{"compound": "ordered InP0.5Sb0.5", "space_group": "R-3m", "system": "(11-20)-oriented surface, 4.0 Å film", "method": "DFT-PBE", "surface energy σ [J m⁻²]": 0.4}
{"compound": "InB3P2Sb2", "space_group": "R3m", "system": "(11-20) surface, 5.6 Å film", "method": "PBE+D3(BJ)", "remark": "doubtful: it includes the strain energy of another functional's geometry", "surface energy σ [J m⁻²]": 1.0}
{"compound": "Ni4GeSi", "space_group": "Pmn21", "method": "BLYP", "theoretical band gap [eV]": 0.0}
{"compound": "ordered Sn0.5Si0.5O2", "space_group": "Pc", "system": "(010)-oriented surface, 16.0 Å film", "method": "DFT-PBEsol", "ionization potential (IP) [eV]": 8.3}
{"compound": "zinc-blende AlAs", "space_group": "F-43m", "method": "DFT-PBEsol", "shear modulus (VRH average) [GPa]": 39.25, "Hill-averaged Young's modulus [GPa]": 99.70, "C11 [GPa]": 107.8, "C12 [GPa]": 54.55, "C44 [GPa]": 50.93, "Poisson's ratio (Voigt–Reuss–Hill average)": 0.270, "experimental value": "shear modulus 44 GPa, Young's modulus 116 GPa, C11 119.9 GPa (zincblende), C12 57.2 GPa (zinc blende, 300 K), C44 59 GPa, Poisson's ratio 0.26 (zincblende)"}
{"compound": "LiAgCl2", "space_group": "R3m", "system": "(11-20)-oriented surface, 8.0 Å film", "method": "DFT (LDA)", "remark": "doubtful: it includes the strain energy of another functional's geometry", "surface energy σ [J m⁻²]": 0.2}
{"compound": "orthorhombic zinc monoantimonide", "system": "(001)-oriented surface, 12.1 Å film", "method": "DFT-PBEsol", "electron affinity [eV]": 4.5}
{"compound": "cubic zinc selenide", "system": "(110)-oriented surface, 17.9 Å film", "method": "HSEsol", "theoretical band gap [eV]": 2.6, "experimental value": "bulk ZnSe (F-43m): band gap 2.6 eV (300 K)"}
{"compound": "Y2ScInN4", "space_group": "R-3m", "method": "DFT (LDA)", "formation energy per atom [eV per atom]": -1.6}
{"compound": "MoReS2Te2", "space_group": "Imm2", "system": "(110)-oriented surface, 15.3 Å film", "method": "DFT-r2SCAN", "remark": "doubtful: it includes the strain energy of another functional's geometry", "surface energy σ [J m⁻²]": 0.5}
{"compound": "In2SeS", "space_group": "Pmn21", "method": "DFT-PBEsol", "one-third of the trace of the high-frequency dielectric tensor": 12.15, "static refractive index n(0) averaged over directions": 3.486}
{"compound": "ω-titanium", "system": "(0001)-oriented surface, 6.5 Å film", "method": "DFT (LDA)", "N(E) within ~0.2 eV of EF [states/eV per atom]": 1.346}
{"compound": "YNbO4 (yttrium niobate)", "space_group": "P2/c", "system": "(001)-oriented surface, 8.0 Å film", "method": "DFT-PBE", "ionization potential (IP) [eV]": 7.2}
{"compound": "Zn4CdHgS6", "space_group": "Pm", "method": "DFT-PBEsol", "formation energy per atom [eV per atom]": -0.7}
{"compound": "Al2CTe", "space_group": "R3m", "system": "(11-20)-oriented surface, 7.3 Å film", "method": "DFT-PBEsol", "theoretical band gap [eV]": 0.8}
{"compound": "MgTe (magnesium telluride)", "space_group": "P63mc", "system": "(10-10)-oriented surface, 12.0 Å film", "method": "DFT-r2SCAN", "remark": "doubtful: it includes the strain energy of another functional's geometry", "surface energy σ [J m⁻²]": 0.4}
{"compound": "Sc5InN6", "space_group": "C2/m", "method": "TPSS", "remark": "doubtful: it includes the strain energy of another functional's geometry", "formation energy per atom [eV per atom]": -1.6}
{"compound": "2H-aluminum nitride", "method": "DFT-r2SCAN", "atomic volume [Å³ per atom]": 10, "experimental value": "volume 10.43 Å³/atom (diffraction)"}
{"compound": "2H-niobium disulfide", "space_group": "P63/mmc", "system": "ultrathin sheet, 2 layers", "method": "PBE+D3(BJ)", "average nearest-neighbor distance [Å]": 2.467, "thickness excluding van der Waals radii [Å]": 9.130, "mean layer spacing [Å]": 5.995}
{"compound": "BaHfS3 (barium hafnium sulfide)", "space_group": "P3m1", "system": "(11-20)-oriented surface, 4.4 Å film", "method": "DFT-PBE", "ionization potential (IP) [eV]": 5.4}
{"compound": "NiCuSb2", "space_group": "P-3m1", "system": "(11-20) surface, 8.1 Å film", "method": "DFT (LDA)", "workfunction [eV]": 4.8}
{"compound": "ordered InAs0.6Sb0.4", "space_group": "Imm2", "method": "DFT (LDA)", "remark": "doubtful: it includes the strain energy of another functional's geometry", "formation energy per atom [eV per atom]": -0.1}
{"compound": "Ba2SnO4 (barium orthostannate)", "system": "(001)-cut slab, about 13 Å thick, with Pb for the outermost Ba", "method": "DFT-HSE06", "theoretical band gap [eV]": 3.5}
{"compound": "TaSi", "space_group": "Fm-3m", "method": "MACE-MPA-0 (machine-learned potential)", "vL (polycrystal) [km s⁻¹]": 4.863, "polycrystalline transverse sound velocity [km s⁻¹]": 3.111, "Debye characteristic temperature from elastic data [K]": 401.2}
{"compound": "ordered Sn0.5Si0.5C", "space_group": "P63mc", "method": "PET-OMat-S (machine-learned potential)", "C44 [GPa]": 104.5}
{"compound": "HfZrPt2Ge2", "space_group": "P-4m2", "method": "DFT-PBEsol", "ρ_calc [g/cc]": 11.67, "average nearest-neighbor distance [Å]": 2.648, "average distance d_avg from Zr to the 4 nearest atoms [Å]": 2.655, "average distance d_avg from Hf to the 4 nearest atoms [Å]": 2.644}
{"compound": "HfZrO4", "space_group": "Pmmn", "system": "(010) surface, 5.4 Å film", "method": "DFT-PBE", "remark": "doubtful: it includes the strain energy of another functional's geometry", "surface energy σ [J m⁻²]": 1.7}
{"compound": "ordered InSe0.75S0.25", "space_group": "Cm", "method": "PBE+D3(BJ)", "mean layer spacing [Å]": 8.256}
{"compound": "SiO2 (silica)", "space_group": "Pna21", "system": "(010)-oriented surface, 10.6 Å film", "method": "DFT-PBE", "remark": "doubtful: it includes the strain energy of another functional's geometry", "surface energy σ [J m⁻²]": 1.9, "experimental value": "SiO2 (phase not stated): mean surface energy 0.3 J/m²"}
{"compound": "C49 titanium disilicide", "space_group": "Cmcm", "system": "tungsten substitutional on titanium (WTi), 1 in 10", "method": "DFT (LDA)", "substitutional energy [eV]": 1.9}
{"compound": "rock-salt ZrN", "space_group": "Fm-3m", "system": "(110) surface, 9.8 Å film", "method": "DFT-PBE", "surface energy σ [J m⁻²]": 2.5}
{"compound": "TiO2-II", "space_group": "Pbcn", "system": "(001) surface, 4.9 Å film", "method": "DFT-HSE06", "theoretical direct gap Eg,dir [eV]": 4.034, "experimental value": "bulk TiO2 (anatase, I41/amd): smallest direct gap 3.5 eV"}